DFT results

When CuIn2AsTe2 in I-4m2 is calculated with BEEF-vdW, the lowest optical phonon at the zone centre (negative if imaginary) is 42.23 cm⁻¹.

We ran rVV10 on B19 IrW in Pmma and found that its density of states within about 0.2 eV of the Fermi level is 0.652 states/eV per atom and its mean Fermi velocity is 5.541 10⁵ m/s.

We ran r2SCAN on GeSn5C2 in R3m (remark: without LO-TO splitting) and found that its highest zone-center phonon frequency is 663 cm-1.

When Nb2Ta2CN3 in Amm2 is calculated with HSE06 (remark: doubtful: it includes the strain energy of another functional's geometry), the formation energy is -1.05 eV/atom.

We ran MACE-MPA-0 (machine-learned potential) on SnCu2Au2 in I4mm and found that its bulk modulus is 100 GPa.

We ran optB86b-vdW on Ca2Cu2AsSb in P-6m2 and found that its density of states within about 0.2 eV of the Fermi level is 0.200 states/eV per atom.

When Al3Au5PdZr3 in Imm2 is calculated with AM05, the density of states within about 0.4 eV of the Fermi level is 0.325 states/eV per atom.

When Ti6Al3C2N in Cm (+1.2% biaxial strain in the (010) plane) is calculated with PBEsol, the density of states within about 0.4 eV of the Fermi level is 0.454 states/eV per atom, the energy relative to the unstrained cell is 3.994 meV/atom and the mean in-plane stress, positive in tension is 3.861 GPa.

We ran CHGNet 0.3.0 (machine-learned potential) on MoTiGe2Si2 in Amm2 (uniaxial strain ∥ [001]: -1%) (remark: without LO-TO splitting) and found that its highest zone-center phonon frequency is 267 cm-1.

We ran PBEsol on W3Ta2V in P4/mmm and found that its bulk modulus is 262 GPa.

We ran PBE0 on TeO2 in Fdd2 (+3% biaxial strain parallel to (001), zero out-of-plane strain) and found that its calculated band gap is 4.93 eV. In the lab, unstrained TeO2 (amorphous) shows an optical gap of 3.79 eV (bulk glass).

When CsK2As in Fm-3m is calculated with r2SCAN, the density is 3.351 g/cm³, the mean distance to the nearest neighbour is 3.584 Å, the lattice constant a is 8.277 Å and the mean distance from the As site to its 8 nearest neighbours is 3.584 Å.

We ran r2SCAN on AlGaNP in R3m and found that its lattice constant a is 3.519 Å, its lattice constant c is 17.36 Å, its density is 3.792 g/cm³, its mean distance to the nearest neighbour is 2.033 Å, its shortest distance from Ga to its first shell of neighbours is 2.117 Å and its longest distance from Ga to its first shell of neighbours is 2.323 Å.

When Sr2Pd2Mn2Si3Ge in C2 is calculated with PET-OMat-S (machine-learned potential), the formation energy is -0.54 eV/atom.

When Be2SSe in P-4m2 (under biaxial strain of +2% in the (100) plane) is calculated with SCAN, the volume is 16.2 Å³/atom.

We ran PBEsol on ZrPdGeSi in Pmn21 and found that its density of states within about 0.2 eV of the Fermi level is 0.243 states/eV per atom, its shear modulus (Hill average) is 41.11 GPa, its Young's modulus (Hill average) is 111.9 GPa, its Poisson's ratio (Hill average) is 0.361, its longitudinal speed of sound in a polycrystal is 4.954 km/s and its transverse speed of sound in a polycrystal is 2.311 km/s.

We ran LDA on Al2ScYN4 in C2/m (+4.5% biaxial strain parallel to (001), zero out-of-plane strain) and found that its calculated band gap is 0.85 eV.

We ran r2SCAN on AlY3Mg2 in P-3m1 (same cell size and shape as Mg2Y3In) and found that its resistivity from phonons at 300 K (in the basal plane) is 40.31 μΩ cm, its resistivity from phonons at 300 K (along c) is 40.17 μΩ cm, its electron-phonon coupling constant λ is 0.307 and its electrons' mean free path at 300 K is 4.730 nm.

We ran MACE-MPA-0 (machine-learned potential) on TiRh in Cmcm and found that its volume is 14.9 Å³/atom. When TiRh (P4/mmm) is measured, the volume is 14.95 Å³/atom (diffraction).

We ran vdW-DF-C09 on IrLaBa in P3m1 (remark: doubtful: it relaxed to a cell whose proportions differ from the given one's by over 8%) and found that its density of states within about 0.2 eV of the Fermi level is 0.403 states/eV per atom and its mean Fermi velocity is 3.937 10⁵ m/s.

When AlGaSe3 in R32 is calculated with HSE06, the calculated smallest direct gap is 1.041 eV.

When Sn7C in Pm (+5.4% [001]/[010] shear strain) is calculated with r2SCAN, the density of states within about 0.2 eV of the Fermi level is 0.209 states/eV per atom, the energy relative to the unstrained cell is 6.464 meV/atom and the shear stress is 1.297 GPa.

We ran LDA on PdTiGe in P-62m and found that its density of states within about 0.2 eV of the Fermi level is 0.551 states/eV per atom.

We ran HSE06 on ZrRb2ClI3Br2 in Cm and found that its calculated smallest direct gap is 2.992 eV.